compound  symmetry  expt.  theory  speed of sound for longitudinal waves [km s⁻¹]  transverse acoustic velocity [km s⁻¹]  Debye temperature θ_D [K]
α-CsCl  Pm-3m  longitudinal speed of sound 2.82 km/s (CsCl type, 286 K, Hill average from single-crystal constants, ultrasonic pulse), transverse speed of sound 1.576 km/s (CsCl type, 293 K, Hill average from single-crystal constants, ultrasonic pulse), Debye temperature 174 K (CsCl structure, calorimetric, near 0 K, low-temperature specific heat)  LDA  3.13  1.78  187
Ba2Cu3O4Cl2  I4/mmm  -  rev-vdW-DF2  4.22  2.19  254
orthorhombic zinc monoantimonide  Pbca  longitudinal speed of sound 3.91 km/s (at room temperature, from ultrasonic elastic constants), transverse speed of sound 2.245 km/s (300 K, Hill average of the ultrasonic elastic constants of Balazyuk et al.), Debye temperature 225 K (orthorhombic, 80 K)  optB86b-vdW  3.78  2.16  244
PbO-type ferrous selenide  -  Debye temperature 223 K (in the orthorhombic phase below about 90 K, from the low-temperature heat capacity, on a single crystal)  LDA  3.50  2.01  225
LaNiC2  Amm2  Debye temperature 450 K (orthorhombic Amm2, ceramic, calorimetric, specific heat)  r²SCAN+D3  6.22  3.57  489
orthorhombic tin(II) sulfide  Pnma  longitudinal speed of sound 3715 m/s (ultrasonic pulse echo), transverse speed of sound 1701 m/s (ultrasonic pulse echo), Debye temperature 270 K (orthorhombic, 80 K)  BLYP  1.70  1.05  83.3
cobalt thiophosphate  C2/m  -  LAK  4.38  2.47  249
cubic nickel diselenide  -  Debye temperature 297 K (calorimetric, near 0 K, from T^3 law)  AM05  4.91  2.59  339
A15 Nb3Au  -  Debye temperature 280 K (A15, calorimetric)  vdW-DF-cx  5.05  2.43  305
tetradymite-type Sb2Te2Se  R-3m  -  SCAN  2.75  1.62  158
orthorhombic gadolinium manganite  -  Debye temperature 474 K (orthorhombic, 300 K)  PBEsol  5.81  2.90  431
zinc-blende gallium(III) phosphide  F-43m  longitudinal speed of sound 6.3 km/s, transverse speed of sound 3.75 km/s, Debye temperature 445 K (zincblende)  r²SCAN+rVV10  6.34  3.73  449
α-samarium metal  R-3m  longitudinal speed of sound 2.875 km/s (293 K), transverse speed of sound 1.64 km/s, Debye temperature 166 K (rhombohedral, mean value)  rVV10  3.10  1.78  181
B1 silver(I) bromide  -  longitudinal speed of sound 2.9 km/s, Debye temperature 145 K (single crystal)  revTPSS  2.93  1.11  125
BaMn2Sb2 (barium manganese antimonide)  I4/mmm  Debye temperature 202 K (tetragonal ThCr2Si2-type, calorimetric, heat capacity)  LDA  3.42  1.81  209
rock-salt rubidium fluoride  -  longitudinal speed of sound 3.416 km/s (rock salt, 295 K, Hill average of single-crystal constants, ultrasonic pulse), transverse speed of sound 1.82 km/s (rock salt, polycrystal), Debye temperature 221 K (rocksalt, calorimetric, low-temperature limit)  rVV10  3.67  1.98  227
cubic BaSnO3  Pm-3m  longitudinal speed of sound 6150 m/s (cubic perovskite), transverse speed of sound 3814 m/s, or 3.814 km/s (cubic, ceramic, ultrasonic pulse-echo), Debye temperature 497 K (cubic, single crystal, calorimetric, undoped, flux-grown, specific heat)  vdW-DF-cx  6.26  3.70  505
spinel FeCr2S4  Fd-3m  Debye temperature 250 K (cubic spinel, Moessbauer Debye temperature, Moessbauer spectroscopy)  MS2  6.08  3.19  406
niobium iron antimonide  F-43m  Debye temperature 375 K (polycrystal, calorimetric, C/T vs T² fit below 11 K)  PBE  5.68  3.08  391
fcc gold  -  longitudinal speed of sound 3.24 km/s (approximate), transverse speed of sound 1200 m/s (293 K, hard drawn), Debye temperature 170 K (approximate)  PBE+D3  3.22  1.14  148
GdRh  Pm-3m  Debye temperature 198 K (CsCl type, polycrystal, calorimetric, heat pulse calorimetry)  rev-vdW-DF2  3.72  1.60  198
marcasite-type chromium diantimonide  -  Debye temperature 281 K (orthorhombic marcasite, single crystal, calorimetric, heat capacity)  LDA  4.63  2.69  318
hexagonal close-packed osmium  -  longitudinal speed of sound 5750 m/s (polycrystal, 293 K), transverse speed of sound 3340 m/s (hcp), Debye temperature 500 K (0 K)  rVV10  5.74  3.40  457
rock-salt VN  Fm-3m  Debye temperature 420 K (B1, calorimetric, computed per mole of metal atoms only, low-temperature specific heat)  PBEsol  9.48  5.17  835
hexagonal WC  P-6m2  longitudinal speed of sound 7.18 km/s (ceramic, 98.5% dense, sound velocity measurement), transverse speed of sound 4.4 km/s (ceramic, 98.5% dense, sound velocity measurement), Debye temperature 617 K (from elastic constants, per gram-atom basis, average or preferred value)  BLYP  6.78  4.11  608
Rh  Fm-3m  longitudinal speed of sound 6 km/s, transverse speed of sound 3470 m/s, or 3.47 km/s, Debye temperature 480.15 K  LAK  5.81  3.33  450
rock-salt niobium(IV) carbide  Fm-3m  Debye temperature 637 K (NaCl type, 298 K, diffraction, X-ray Debye-Waller factors)  r²SCAN+D3  8.86  5.31  780
hcp hafnium metal  -  longitudinal speed of sound 3671 m/s (hcp, 293 K), transverse speed of sound 2000 m/s (hcp), Debye temperature 252 K (compiled low-temperature limit)  PBE  3.72  2.06  242
corundum-type titanium sesquioxide  R-3c  longitudinal speed of sound 8.523 km/s (α-Al2O3 type, 300 K, Hill average of single-crystal constants, ultrasonic pulse), transverse speed of sound 4.529 km/s (α-Al2O3 type, 300 K, Hill average of single-crystal constants, ultrasonic pulse), Debye temperature 674 K (calorimetric, specific heat)  r²SCAN+U  7.93  4.05  606
sodium bromate  P213  longitudinal speed of sound 3.954 km/s (cubic, single crystal, 298 K, Hill average of single-crystal constants, adiabatic, ultrasonic pulse), transverse speed of sound 2.236 km/s (cubic, single crystal, 300 K, Hill average of single-crystal constants, adiabatic, ultrasonic pulse), Debye temperature 247 K  r²SCAN+rVV10  4.30  2.42  329
cubic Y2O3  Ia-3  longitudinal speed of sound 6.876 km/s (polycrystal, 99.99% dense, ultrasonic pulse-echo), transverse speed of sound 3.609 km/s (cubic, polycrystal, 298 K, resonance), Debye temperature 460 K (approximate)  LDA  6.89  3.58  490
ζ-Fe2N-type vanadium hemicarbide  -  V2C (phase not stated): Debye temperature 490 K (calorimetric, low-temperature specific heat)  vdW-DF-cx  8.48  4.60  693